DFT results

compound & symmetry & system & measured & functional & remark & E_vac − EF [eV] \\
\hline
tetragonal WSi2(0 0 1) & I4/mmm, no. 139 & 11.8 Å thick & WSi2 (I4/mmm): work function 4.62 eV & PBE & - & 4.49 \\
W6Ti(1 1 0) & C2/m, no. 12 & 4.3 Å thick & - & PBEsol & - & 4.55 \\
In4AuPdSb4(0 1 0) & C222, no. 21 & 5.9 Å thick & - & PBEsol & - & 4.14 \\
PtSeTe & P3m1, no. 156 & nanosheet, number of layers: 2 & - & optB88-vdW & doubtful & 5.29 \\
SnCuO2 & P4mm, no. 99 & nanosheet, number of layers: 2 & - & PBE+D3(BJ) & doubtful & 5.17 \\
AuPtLa2(0 1 0) & Amm2, no. 38 & 7.9 Å thick & - & optB88-vdW & - & 2.51 \\
Al & Fm-3m & (110) surface, 8.5 Å film & work function 4.3 eV (fcc, (110) face, ultraviolet photoemission) & vdW-DF-cx & - & 3.73 \\
B31 NiSi(0 0 1) & - & 11.0 Å thick & NiSi (Pnma): work function 4.82 eV & r2SCAN & - & 4.49 \\
IrRu(11-20) & P-6m2, no. 187 & 5.4 Å thick & - & PW91 & - & 4.53 \\
MoTaSe4 & Cm, no. 8 & nanosheet, 1-layer-thick film & - & LDA & - & 5.77 \\
CoCu & P-6m2 & (11-20) surface, 8.7 Å film & - & PBE & - & 4.46 \\
Ag2Sc(0 0 1) & I4/mmm, no. 139 & 17.9 Å thick & - & PBE & - & 4.40 \\
ordered W0.5Mo0.5(0 0 1) & Pmmm, no. 47 & 4.4 Å thick & - & PW91 & - & 4.53 \\
FeB-type TiSi(0 0 1) & Pnma, no. 62 & 7.4 Å thick & - & RPBE & - & 3.66 \\
Pt3Ti & - & film, in (111) orientation,, approx. thickness 9 Å, Ni instead of the outermost Pt & - & rVV10 & - & 4.89 \\
Pt2Nb(0 1 0) & Immm, no. 71 & 5.9 Å thick & - & PBE & - & 4.21 \\